Simulation summary

vdW-DF-cx run on orthorhombic Lu4CO3 (space group Cmmm, #65), (001)-plane biaxial strain: -4.5% finished: density of electronic states g(E) within roughly 0.2 eV on either side of the Fermi level = 0.239 states/eV per atom
r2SCAN+SOC run on A15 Cr3Rh, (001)-plane biaxial strain: -1% finished: density of electronic states g(E) within roughly 0.2 eV on either side of the Fermi level = 1.469 states/eV per atom, total energy per atom referenced to zero strain = 4.149 meV atom⁻¹, average of the two in-plane principal stresses (tension taken as positive) = -5.518 GPa
r2SCAN run on orthorhombic Sc2GaSb (space group Cmcm, #63) finished: density of electronic states g(E) within roughly 0.2 eV on either side of the Fermi level = 0.425 states/eV per atom
r2SCAN-L run on SrCu2Ga2 (space group P4/nmm) finished: density of electronic states g(E) within roughly 0.2 eV on either side of the Fermi level = 0.482 states/eV per atom
r2SCAN run on rhombohedral WRu4NiAl2 (space group R-3m, #166) finished: density of electronic states g(E) within roughly 0.2 eV on either side of the Fermi level = 0.651 states/eV per atom
PBEsol run on rhombohedral Co2NiSi2 (space group R3m, #160) finished: density of electronic states g(E) within roughly 0.2 eV on either side of the Fermi level = 0.479 states/eV per atom
r2SCAN run on tetragonal Sc5Ag4Zn (space group P4/mmm, #123) finished: density of electronic states g(E) within roughly 0.2 eV on either side of the Fermi level = 0.745 states/eV per atom
optB86b-vdW run on rhombohedral Mo3Ru3Ga2 (space group R3m, #160), ε_biax = +3% in the (0001) plane, all other strains zero finished: density of electronic states g(E) within roughly 0.2 eV on either side of the Fermi level = 0.490 states/eV per atom
mBEEF run on Hf3Zr3AgSb2 (space group P-62m) finished: density of electronic states g(E) within roughly 0.2 eV on either side of the Fermi level = 0.665 states/eV per atom
LDA run on β-brass (CuZn), ε_biax = +1.5% in the (111) plane, all other strains zero finished: density of electronic states g(E) within roughly 0.2 eV on either side of the Fermi level = 0.235 states/eV per atom, avg. Fermi velocity v_F = 13.21 10⁵ m/s, total energy per atom referenced to zero strain = 6.485 meV atom⁻¹, average of the two in-plane principal stresses (tension taken as positive) = 5.583 GPa
TM run on orthorhombic W4Ru2CoCu (space group Amm2, #38) finished: density of electronic states g(E) within roughly 0.2 eV on either side of the Fermi level = 0.682 states/eV per atom
WC run on orthorhombic ScGaGe (space group Cmcm, #63), at the lattice parameters of ScSiGe finished: density of electronic states g(E) within roughly 0.2 eV on either side of the Fermi level = 0.394 states/eV per atom
AM05 run on tetragonal La2W (space group I4/mmm, #139) finished: density of electronic states g(E) within roughly 0.2 eV on either side of the Fermi level = 1.280 states/eV per atom, avg. Fermi velocity v_F = 3.283 10⁵ m/s
PBEsol+SOC run on orthorhombic RuFeCo4 (space group Pmmm, #47) finished: density of electronic states g(E) within roughly 0.2 eV on either side of the Fermi level = 1.470 states/eV per atom, maximum site-projected spin moment = 2.456 μ_B, largest orbital moment magnitude on any atom = 0.072 μ_B
PBEsol+SOC run on L12 FePt3 (space group Pm-3m, #221) (remark: not the ground state) finished: density of electronic states g(E) within roughly 0.2 eV on either side of the Fermi level = 1.148 states/eV per atom, maximum site-projected spin moment = 3.211 μ_B, largest orbital moment magnitude on any atom = 0.079 μ_B; vs measured: ordered moment = 3.3 μB (for Fe, neutron diffraction)
PBEsol+U run on cubic Ba2FePbO6 (space group Fm-3m, #225), at 12 gigapascals (remark: not the ground state) finished: density of electronic states g(E) within roughly 0.2 eV on either side of the Fermi level = 0.120 states/eV per atom, spin polarization near the Fermi level = 98.43 %, maximum site-projected spin moment = 3.628 μ_B